Calculated properties

Calculations on the (0001) surface plane of NiSnO3 (R-3, No. 148) (thickness t = 9.2 Å) with HSE06 yield a net magnetic moment μ of 0.40 μB per atom.
With r2SCAN, we obtain for the (010) surface plane of Cs4IrO4 (C2/m, No. 12) (thickness t = 6.7 Å) a net magnetic moment μ of 0.33 μB per atom.
Calculations on the (11-20) surface plane of Ni5Cu (P-6m2, No. 187) (thickness t = 7.4 Å) with HSE06 (remark: doubtful: the cells may be in different spin or electronic states, so their differences needn't come from the stated change) yield a net magnetic moment μ of 0.70 μB per atom.
With HSEsol, we obtain for RbGdTe4 (P4/nbm, No. 125) a net magnetic moment μ of 1.17 μB per atom.
Calculations on Rh3Co2Ru2Ti (Pmm2, No. 25) with r2SCAN yield a net magnetic moment μ of 0.54 μB per atom.
With PBEsol, we obtain for a (110) thin film of Fe2CuAl3 (thickness ~8 Å, Ag replacing the outermost Cu atoms) a net magnetic moment μ of 0.34 μB per atom.
With rVV10, we obtain for a freestanding sheet of Hf2VSnSe8 (P2/m, No. 10) (2-layer slab) (remark: not the ground state) a net magnetic moment μ of 0.05 μB per atom.
With WC, we obtain for the (100) surface plane of MnZn2N3 (Cmc21, No. 36) (thickness t = 9.4 Å) (remark: not the ground state) a net magnetic moment μ of 0.30 μB per atom.
Calculations on the (100) surface plane of CoNiCu (P4/nmm, No. 129) (thickness t = 3.7 Å) with rev-vdW-DF2 yield a net magnetic moment μ of 0.78 μB per atom.
With HSE06, we obtain for Mn2FeGa (Fm-3m, No. 225) a net magnetic moment μ of 2.29 μB per atom. Measurements on Mn2FeGa (tetragonal Heusler (D0_22-type), I4/mmm) find a saturation moment per atom of 0.1775 μB (5 K, magnetometry).
With HSE06, we obtain for the (110) surface plane of Pt4PdNi5 (P4/mmm, No. 123) (thickness t = 7.6 Å) (remark: doubtful: the run may have ended in a false, metastable or unconverged electronic or spin state) a net magnetic moment μ of 0.77 μB per atom.
With r2SCAN, we obtain for a (001) film of Ni2PtF8 (about 8 Å thick (on the ordered crystal's own axes), with Cl for the outermost F) a net magnetic moment μ of 0.36 μB per atom.
With HSE12, we obtain for the (100) surface plane of Cs2IrCl4Br2 (I4/mmm, No. 139) (thickness t = 7.4 Å) a net magnetic moment μ of 0.11 μB per atom.
With HISS, we obtain for the (111) surface plane of Ni8N (Fm-3m, No. 225) (thickness t = 4.1 Å) (remark: doubtful) a net magnetic moment μ of 0.82 μB per atom.
Calculations on the (11-20) surface of CoPdNi5 (R3m) (3.8 Å film) with r2SCAN yield a net magnetic moment μ of 0.95 μB per atom.
With HISS, we obtain for Fe2Pt3Ni (P4/mmm, No. 123) (remark: doubtful: the run may have ended in a false, metastable or unconverged electronic or spin state) a net magnetic moment μ of 1.40 μB per atom.